Simulation summary

When Cs$_{48}$CrAg$_{15}$Te$_{16}$ (space group I4mm, No. 107) is calculated with r2SCAN (remark: the magnetic order is undecided), the highest magnetic moment on any atom is 4.84 Bohr magnetons, the magnetization is 0.01 T and the min(E$_{non}$-FM) − E$_{FM}$ is 0.0 meV per magnetic atom.
We ran G0W0 from r²SCAN on LiSi$_2$N$_3$ (space group Cmc2$_1$, No. 36) (gap: G0W0) and found that its computed E$_g$^dir (G0W0, no excitonic effects) is 7.90 eV.
When NiB$_3$ (space group P2$_1$, No. 4) is calculated with r2SCAN, the volume per atom is 7.9 Å3/atom.
We ran r2SCAN on NbCoC (space group P4/nmm) and found that its volume per atom is 11.5 Å3/atom.
We ran r2SCAN on MnPdGa$_4$ (space group I4/mmm, No. 139) and found that its magnetic moment per atom is 0.00 μ_B/atom.
When CoSbF$_6$ (space group P$\bar{1}$, No. 2) is calculated with r²SCAN+U+rVV10, the computed band gap E$_g$ is 2.10 eV.
When Ge$_3$MoN$_3$ (space group P$\bar{1}$, No. 2) is calculated with r2SCAN, the volume per atom is 13.8 Å3/atom.
When Ba$_2$La$_4$CuPtO$_{10}$ (space group Cmmm, No. 65) is calculated with r²SCAN+U (remark: the magnetic order is undecided), the magnetic moment per atom is 0.06 μ_B/atom.
When Ga2O3 (space group Immm) is calculated with r2SCAN, the volume per atom is 10.2 Å3/atom. In experiments on Ga2O3 (C2/m), the volume is 10.44 Å³/atom (273 K, diffraction).
When NbFe$_2$(111) (space group Fd$\bar{3}$m, No. 227) is calculated with r²SCAN+rVV10, the surface energy is 3.00 J m-2.
When HfNiGe (space group Pnma) is calculated with r2SCAN, the computed band gap E$_g$ is 0.00 eV.
We ran r2SCAN on InTi$_3$N$_5$ (space group P$\bar{1}$, No. 2) and found that its density is 3.79 g/cc, its energy relative to the most stable decomposition products is 88 meV per atom, its E$_{coh}$ is 5.75 eV atom⁻¹ and its density of states at the Fermi level is 0.28 per eV per atom.
When Sn$_2$VO$_3$(BO$_3$) (space group P$\bar{1}$, No. 2) is calculated with r²SCAN+rVV10, the volume per atom is 11.8 Å3/atom.
We ran r²SCAN+rVV10 on BiAl₃O₆ (space group Cmc2₁) and found that its magnetic moment per atom is 0.00 μ_B/atom.
We ran r²SCAN+rVV10 on Hf2CO2 (space group P-3m1) and found that its density is 11.50 g/cc, its energy relative to the most stable decomposition products is 161 meV per atom and its E$_{coh}$ is 7.96 eV atom⁻¹.
When CaCd$_7$Al$_8$As$_8$S$_8$ (space group R3m, No. 160) is calculated with r²SCAN+rVV10, the volume per atom is 22.8 Å3/atom.
We ran r2SCAN on Zr7B3 (space group Cmcm) (remark: the magnetic order is undecided) and found that its highest magnetic moment on any atom is 0.10 Bohr magnetons, its magnetization is 0.03 T and its absolute value of the spin polarization at E$_F$ is 7 %.
When Mg$_4$Si (space group P4/nmm, No. 129) is calculated with r2SCAN, the density is 1.90 g/cc, the energy relative to the most stable decomposition products is 26 meV per atom, the E$_{coh}$ is 2.40 eV atom⁻¹ and the density of states at the Fermi level is 0.20 per eV per atom.
We ran PBEsol on IrOs$_2$O$_6$ (space group P4$_2$/mnm, No. 136) and found that its magnetic moment per atom is 0.00 μ_B/atom.
When V5Pd4Au6 (space group C2/m) is calculated with r2SCAN, the formation energy per atom is -0.22 eV atom⁻¹.
When NiScSe (space group P3, No. 143) is calculated with r²SCAN+rVV10 (remark: the magnetic order is undecided), the highest magnetic moment on any atom is 0.74 Bohr magnetons, the magnetization is 0.10 T, the absolute value of the spin polarization at E$_F$ is 30 % and the min(E$_{non}$-FM) − E$_{FM}$ is 0.0 meV per magnetic atom.
We ran r2SCAN on Nb$_3$CrSb$_8$ (space group Pm, No. 6) and found that its B$_0$ is 85 GPa.
We ran r2SCAN on the (131) facet of Zr₂Mn₂YLi₃N₆ (space group Cm) and found that its surface energy is 0.98 J m-2.
When Li7MgMn6Se7Br7 (space group P3) is calculated with r²SCAN+U+rVV10, the highest magnetic moment on any atom is 4.39 Bohr magnetons, the magnetization is 0.00 T and the min(E$_{non}$-FM) − E$_{FM}$ is -44 meV per magnetic atom.
When MnNbN (space group P4/nmm, No. 129) (double counting: fixed, bands: r2scan, kelvin: 600) is calculated with r²SCAN+DMFT at 600 K with a fixed double counting, paramagnetic, the DMFT gap in the paramagnetic phase is 0.0 eV, the largest screened local moment along one axis from paramagnetic DMFT is 0.86 Bohr magnetons and the largest DMFT instantaneous local moment m$_{inst}$ along the spin quantisation axis is 2.09 Bohr magnetons.
We ran G0W0 from r²SCAN (with r²SCAN's spin-orbit coupling added) on Na$_2$W$_4$O$_{13}$ (sodium tetratungstate) (space group P$\bar{1}$, No. 2) and found that its computed minimum direct band gap (G0W0+SOC) is 4.86 eV and its computed G0W0+SOC direct–fundamental gap difference is 0.02 eV.
When Mg$_2$Al$_4$ZrSiN$_8$ (space group P1, No. 1) is calculated with r2SCAN, the volume per atom is 11.3 Å3/atom.
We ran HSE06 on Rb$_2$KZrTeBrF$_4$ (space group I4mm, No. 107) and found that its computed band gap E$_g$ is 4.02 eV.
When Hf$_2$WO$_7$ (space group P2$_1$/c, No. 14) is calculated with r²SCAN+rVV10, the density is 8.89 g/cc, the energy relative to the most stable decomposition products is 58 meV per atom and the E$_{coh}$ is 7.36 eV atom⁻¹.
When TlGeSe$_3$ (space group P2$_1$/c, No. 14) is calculated with r2SCAN, the formation energy per atom is -0.36 eV atom⁻¹.
When ZrGe$_2$N$_4$ (space group R$\bar{3}$, No. 148) is calculated with r2SCAN, the volume per atom is 13.8 Å3/atom.
When Ti$_2$NbB$_6$ (space group P6/mmm, No. 191) is calculated with r2SCAN, the shear modulus is 252 GPa and the elastic modulus is 577 GPa.